sodium palladium arsenide Na2PdAs2 (Cmcm) by r²SCAN+rVV10 -> average volume per atom 22.3 Å³/atom
lanthanum magnesium zirconium oxide La2MgZrO6 (P2_1/c) by r2SCAN -> average volume per atom 13.3 Å³/atom
CsTiOF3 (Pmmm) by r²SCAN+rVV10 -> average volume per atom 16.0 Å³/atom
scandium telluride Sc2Te3 (R-3c), no spin by r²SCAN+rVV10 -> average volume per atom 30.1 Å³/atom [measured: Sc2Te3 (Fddd): volume = 29.41 Å³/atom (298 K, diffraction)]
SbTeI (F-43m) by r²SCAN+rVV10 -> average volume per atom 37.7 Å³/atom [measured: SbTeI (C2/m): volume = 34.63 Å³/atom (diffraction)]
potassium lutetium zinc germanide K2Lu3Zn6Ge4 (P-3m1) by r2SCAN -> average volume per atom 22.1 Å³/atom
Lu3CSb (Pm-3m) by r2SCAN -> average volume per atom 21.0 Å³/atom
TiO(SO4) (Pnma) by r2SCAN -> average volume per atom 12.2 Å³/atom [measured: volume = 12.95 Å³/atom (298 K, diffraction)]
gadolinium manganese osmium hydride GdMnOsH6 (F-43m) by r2SCAN -> average volume per atom 9.2 Å³/atom
calcium aluminum carbide CaAl2C2 (P-3m1) by r2SCAN -> average volume per atom 13.0 Å³/atom
lithium barium silver arsenide Li2Ba3AgAs3 (P-6m2) by r²SCAN+rVV10 -> average volume per atom 27.1 Å³/atom
BaZnSn intermetallic (P6_3/mmc) by r2SCAN -> average volume per atom 31.7 Å³/atom [measured: volume = 31.37 Å³/atom (diffraction)]
thallium lanthanum oxide TlLaO2 (R-3m) by r2SCAN -> average volume per atom 19.3 Å³/atom
lithium cadmium indium oxide LiCdInO3 (C2/c) by r2SCAN -> average volume per atom 11.6 Å³/atom
platinum cadmium indium silicide Pt4CdInSi (P4/mmm) by PBEsol -> average volume per atom 16.2 Å³/atom
calcium nickel arsenide CaNiAs (I4_1md) by r2SCAN -> average volume per atom 19.0 Å³/atom